First-principles data

Crystal; Symmetry; System; Functional; Result; experimental value
rhombohedral Pd3Co; R-3m, #166; -; DFT-PBEsol; "DOS within ~0.2 eV of EF 1.081 states/eV per atom; mean Fermi velocity ⟨vF⟩ 3.520 10⁵ m/s; spin polarization near the Fermi level -49.53 %; maximum local spin moment 2.010 μ_B"; Pd3Co (alloy, Fm-3m): ordered moment 2 μB (for Co, neutron diffuse scattering)
CrAs2; C2/m; (100) surface, 7.6 Å film; DFT (r2SCAN); "DOS within ~0.2 eV of EF 0.531 states/eV per atom; spin polarization near the Fermi level 42.18 %; maximum local spin moment 3.134 μ_B"; -
cubic MoW(1 1 1); Fd-3m, #227; thickness t = 10.9 Å; hybrid DFT (HSE06); DOS within ~0.2 eV of EF 0.335 states/eV per atom; -
hexagonal Sn3Ni2RhSc3; P-62m, #189; -; BEEF-vdW; DOS within ~0.2 eV of EF 0.427 states/eV per atom; -